First-principles data

1. BaZnAlF7 (space group #15), ion: Mn2+: a hybrid's calculation of manganese's light (HSE06 ΔSCF on r²SCAN+U's structure, scaled to measurement) luminescence energy of divalent manganese 2.36 eV
2. PtZn3(101) slab (space group #139): r2SCAN specific surface energy 1.37 J/m2
3. KSrSc6Au8Ge8(0001) slab (space group #157): r2SCAN specific surface energy 0.54 J/m2
4. CaAu3Ga4(101) slab (space group #123): r²SCAN+rVV10 specific surface energy 1.09 J/m2
5. Mg6HgIn (space group #187): r2SCAN incompressibility 47 GPa
6. Co2Pt9 (space group #12): r2SCAN theoretical band gap Eg 0.00 eV
7. HgCd2O2(OH)Cl (space group #12): r²SCAN+rVV10 ρ_calc 6.88 g/cm3, E_hull (compound itself excluded from the hull) 46 meV/atom, E_coh per atom 3.02 eV per atom
8. skutterudite Sn3Ir2S3 (space group #148): HSE06 theoretical smallest valence-to-conduction band separation at the same k-point 1.37 eV
9. Ca4CuB3N6 (space group #229): r²SCAN+rVV10 rigidity modulus 44 GPa, Young's modulus (Y) 115 GPa
10. TiPd5Au4 (space group Cmmm): r2SCAN total magnetic moment per atom 0.00 Bohr magnetons per atom
11. NaAlGe2P4(210) slab (space group #7): r2SCAN specific surface energy 0.54 J/m2
12. 4Hb-tantalum disulfide (space group #194): r²SCAN+rVV10 (remark: the magnetic order is undecided) largest atom-resolved magnetic moment 0.26 μB, magnetization 0.00 T, unsigned degree of spin polarisation at EF 0.00 %
13. Co3Si7(111) slab (space group #229), no spin: r2SCAN WF 4.59 eV
14. SrBiAlTiO6 (space group R3), (11-20) surface: r2SCAN specific surface energy 1.29 J/m2
15. Cu2NiTe2 (space group P21/m): r2SCAN rigidity modulus 25 GPa, Young's modulus (Y) 66 GPa
16. Ra3(AsO4)2 (space group #164): r2SCAN ρ_calc 6.74 g/cm3, E_hull (compound itself excluded from the hull) 51 meV/atom, E_coh per atom 4.93 eV per atom
17. Ni2Pt7Zn7Ga2(331) slab (space group #65), no spin: r2SCAN WF 4.97 eV
18. Pt5In3 (space group #65), neutral vacant Pt site, Pt-rich: r2SCAN defect formation energy 0.65 eV
19. Mo3Ni20B6 (space group #44): r2SCAN rigidity modulus 96 GPa, Young's modulus (Y) 257 GPa
20. Ba3FeN3 (space group #176): HSE06 theoretical smallest valence-to-conduction band separation at the same k-point 0.43 eV
21. Rb3Mg2BrCl6 (space group #139): r²SCAN+rVV10 E_f -2.24 eV per atom
22. MnAl2Si(20-21) slab (space group #194): r2SCAN specific surface energy 1.54 J/m2
23. AgBi4S7 (space group #8): r²SCAN+rVV10 E_f -0.35 eV per atom
24. Bi3Sc2IrO9 (space group #147): HSE06+D3 total magnetic moment per atom 0.00 Bohr magnetons per atom